First-principles data

Formula	Space group	Case	Functional	Mean atomic volume [Å^3/atom]	measured
orthorhombic Rb3V2Cl7	Cmmm, orthorhombic	-	r2SCAN+rVV10	26.8	-
rhombohedral KTa(BO3)2	R-3c, rhombohedral	-	r²SCAN	12.6	-
RbLuSe2	R-3m	-	r2SCAN+rVV10	28.9	volume 29.06 Å³/atom (153 K, diffraction)
tetragonal U2Fe2Sn	P4/mbm, tetragonal	no spin	r²SCAN	17.4	U2Fe2Sn (P4/mbm): volume 18.34 Å³/atom (diffraction)
CuNiF6	R-3	-	r2SCAN+U	11.2	-
monoclinic LiLuMo2O8	P2, monoclinic	-	r²SCAN	11.9	-
hexagonal SrBeSi2N4	P-62c, hexagonal	-	r²SCAN	12.1	-
trigonal Ba3CdTa2O9	P-3m1, trigonal	-	r2SCANh	14.5	-
rhombohedral Tl3BiTe3	R3m, rhombohedral	-	r2SCAN+rVV10	35.5	-
W2Ni3Os3	Pmn21	-	PBE	13.4	-
rhombohedral VO	R3m, rhombohedral	-	r2SCAN+U	10.2	VO (Fm-3m): volume 8.57 Å³/atom (diffraction)
triclinic BaBeSi2Te6	P1, triclinic	-	r2SCAN+rVV10	31.5	-
triclinic CsRbKAs7	P1, triclinic	-	r²SCAN	37.5	-
cubic Ba2Ge	Fm-3m, cubic	-	PBE	43.1	Ba2Ge (Pnma): volume 38.42 Å³/atom (diffraction)
orthorhombic TiCl3	Cmmm, orthorhombic	-	r2SCAN+U+rVV10	28.4	TiCl3 (R-3): volume 24.04 Å³/atom (diffraction)
orthorhombic SrSnO3	Pnma, orthorhombic	-	r2SCAN+rVV10	13.1	volume 13.13 Å³/atom (diffraction)
cubic CaScNi4	F-43m, cubic	-	r²SCAN	14.1	-
LaYIr4	R-3m	-	r²SCAN	18.5	-
monoclinic SrBiO2I	P21/m, monoclinic	-	r2SCAN+rVV10	24.6	SrBiO2I (Cmcm): volume 22.80 Å³/atom (diffraction)
tetragonal Ti2TcO6	P42/mnm, tetragonal	-	r2SCAN+U	10.7	-
orthorhombic Li5NI2	Immm, orthorhombic	-	r2SCAN+rVV10	20.0	-
CsBaPaZrO6	F-43m	-	r²SCAN	16.2	-
tetragonal NiOsAl2	I4/mmm, tetragonal	-	r²SCAN	12.7	-
alpha-LiGaO2	R-3m, rhombohedral	-	PBE	9.2	LiGaO2 (Pna21): volume 10.75 Å³/atom (diffraction)
orthorhombic YCuAl2	Cmcm, orthorhombic	-	r²SCAN	18.1	-
rhombohedral Y3Fe8Al	R3m, rhombohedral	-	r²SCAN	16.0	-
tetragonal ordered Ba0.5Sr0.5RhSn	P4/nmm, tetragonal	-	r²SCAN	27.6	-
orthorhombic RbBaBi	Pnma, orthorhombic	-	r2SCAN+rVV10	44.5	-
monoclinic ordered Ba0.5Sr0.5S2	C2, monoclinic	-	r²SCAN	27.7	-
orthorhombic LaNiO3	Pnma, orthorhombic	-	r²SCAN	11.3	LaNiO3 (R-3c): volume 11.30 Å³/atom (diffraction)
Mn6Fe3Ga	I41md	-	r²SCAN	13.3	-
tetragonal Tl2PtI4Cl2	P42/mnm, tetragonal	-	r2SCAN+rVV10	33.0	-